Simulation summary

monoclinic Hf2InTe4 in P2/m by DFT (r2SCAN) -> ΔE_f -0.79 eV/atom
orthorhombic Ni4PdPtRu2 in Pmm2 by MACE-MPA-0 (machine-learned potential) -> ΔE_f 0.14 eV/atom
orthorhombic ordered Ba0.25Sr0.75O2 in Fmmm, -2% uniaxial strain along [001] by hybrid DFT (HSE06) -> calculated minimum direct band gap 4.206 eV, strain energy 3.866 meV atom⁻¹, uniaxial stress (+ tensile, − compressive) -3.888 GPa
cubic Ir4MgY in F-43m by SCAN+rVV10 -> ΔE_f -0.67 eV/atom
SnAu2SbBi2 in Cm by WC -> density of states within about 0.2 eV of the Fermi energy 0.324 states/eV per atom
hexagonal Y5Zn3 in P6_3/mcm by DFT (r2SCAN) -> density of states within about 0.4 eV of the Fermi energy 1.291 states/eV per atom
tetragonal CuP2U in I4/mmm, +4.5% biaxial strain in the (001) plane by hybrid DFT (HSE06) -> density of states within about 0.2 eV of the Fermi energy 0.229 states/eV per atom, spin polarization near the Fermi level 23.34 %, largest atomic spin magnetic moment 1.932 μ_B
HfC12 in Fm-3m by PET-OMAD-S (machine-learned potential) -> lowest ω_opt(Γ) (< 0 if imaginary) -864.2 cm^-1
tetragonal Bi2HoIO4 in P4/mmm by DFT-PBEsol -> ΔE_f -2.01 eV/atom
orthorhombic ordered Cd0.75Mg0.25S0.5Te0.5 in Pmm2 by DFT (r2SCAN) -> harmonic mean of the directional hole effective masses 0.343 mₑ, G_VRH 15.36 GPa, polycrystalline Young's modulus (Hill) 41.69 GPa, Voigt-Reuss-Hill Poisson ratio ν_VRH 0.357, aggregate compressional wave velocity V_P 3.794 km s⁻¹
orthorhombic AgIrLa in Imma by HISS+SOC -> density of states within about 0.2 eV of the Fermi energy 0.313 states/eV per atom
CoNb2Si2 in C2/m by DFT (r2SCAN) -> density of states within about 0.2 eV of the Fermi energy 0.497 states/eV per atom
orthorhombic silver gallium oxide in Pna2_1, +1% biaxial strain in the (100) plane by rSCAN -> E_onset (α = 10 μm⁻¹) 3.219 eV, 589 nm reflectivity 13.27 %, n(589 nm) 2.109, k at 589 nm 0.246, n(193 nm) 1.929, k at 193 nm 0.720
tetragonal Nb5Te4 in I4/m, +1% biaxial strain in the (001) plane by SOGGA11 -> density of states within about 0.2 eV of the Fermi energy 0.610 states/eV per atom
monoclinic Al8Ta2W in C2/m, -2% uniaxial strain along [001] by DFT (r2SCAN) -> unit-cell edge length a 9.303 Å, b-axis lattice constant 3.817 Å, lattice parameter c 9.729 Å, density ρ 7.480 g/cc, mean NN distance 2.672 Å, shortest Al nearest-neighbour distance 2.657 Å
tetragonal Cu8V in I4/mmm by DFT-PBEsol (remark: not the ground state) -> ΔE_f 0.12 eV/atom
tetragonal AlSn3Y12 in P4/mmm by DFT (r2SCAN) -> average volume per atom 28.0 A^3/atom
TaCo2B4 in Immm by DFT (r2SCAN) -> elastic Debye temperature θ_D 761.7 K
Cr2MoZn12 in I4/m by DFT-PBEsol -> average volume per atom 14.0 A^3/atom
orthorhombic CuNi2Sn in Pmmn by PET-OMat-S (machine-learned potential) -> G_VRH 46.46 GPa, polycrystalline Young's modulus (Hill) 126.3 GPa, energy relative to the Fm-3m phase -7.07 meV atom⁻¹, Voigt-Reuss-Hill Poisson ratio ν_VRH 0.360, aggregate compressional wave velocity V_P 4.757 km s⁻¹, transverse acoustic velocity v_T in polycrystalline form 2.227 km s⁻¹
CH6F6N3As in R-3m, at 6 GPa by HSE06+D3(BJ) -> calculated minimum direct band gap 5.229 eV
coronene (C24H12), at 2 GPa by HISS -> calculated band-gap energy 2.92 eV; vs measured: C24H12 (P21/c): optical gap = 2.8 eV (film, 100 nm, electron energy-loss spectroscopy)
CaK2Se2 in P-3m1, +0.8% biaxial strain in the (10-10) plane by DFT (r2SCAN) -> strain energy 0.361 meV atom⁻¹, mean biaxial stress (tension positive) 0.269 GPa
SrTa2P2O11 in Cm by DFT (r2SCAN) -> electron band mass 1.04 mₑ
rhombohedral ordered Na0.8Li0.2I in R-3m, -2% biaxial strain in the (11-20) plane by SevenNet-l3i5 (machine-learned potential) -> average volume per atom 32.5 A^3/atom
rhombohedral Hf3Se8Sn in R-3m by r2SCAN+D3(BJ) -> average volume per atom 26.0 A^3/atom
orthorhombic Mn3P in Cmcm, -0.8% uniaxial strain along [010] by DFT-PBEsol -> longest Mn bond length in the first coordination shell 2.686 Å, average Poisson strain 0.269 %
tetragonal Al2WZr2 in P4/mbm by PET-MAD-S 1.6 (machine-learned potential) -> C44 104.3 GPa, Voigt-Reuss-Hill Poisson ratio ν_VRH 0.264, aggregate compressional wave velocity V_P 5.401 km s⁻¹, transverse acoustic velocity v_T in polycrystalline form 3.058 km s⁻¹, elastic Debye temperature θ_D 383.1 K
L12 titanium trialuminide in Pm-3m, -3% uniaxial strain along [110] by PBEsol+DMFT -> largest persistent d-electron local moment in the paramagnet 0.163 μ_B, maximum instantaneous local moment of a d shell 1.655 μ_B, quasiparticle mass enhancement 1.129
triclinic F4MnZn in P-1 by hybrid DFT (HSE06) (remark: not the ground state) -> average volume per atom 12.3 A^3/atom
hcp iron, +3.6% shear strain between [11-20] and [1-100] by PBEsol+DMFT -> largest persistent d-electron local moment in the paramagnet 0.301 μ_B, maximum instantaneous local moment of a d shell 1.853 μ_B, quasiparticle mass enhancement 1.533
tetragonal CdSn4Te5 in I4/mmm by DFT-PBEsol -> ΔE_f -0.28 eV/atom